1. caesium iodide (CsI) (Fm-3m), (001) surface, 3.8 Å film: HSE06 calculated bandgap energy 4.7 eV; vs experiment: CsI (Pm-3m): band gap = 6.14 eV (at 9 K, by three-photon spectroscopy, on a single crystal)
2. cadmium(II) fluoride (CdF2), (111) thin film, about 10 Å thick, with H for the outermost F: PBE calculated bandgap energy 2.2 eV
3. Br5Mg4P (P-62m), (10-10) surface, 6.8 Å film: r2SCAN+rVV10 calculated bandgap energy 3.1 eV
4. LiFeN (P63mc), (11-20) surface, 7.3 Å film: PBEsol (remark: doubtful) calculated bandgap energy 0.0 eV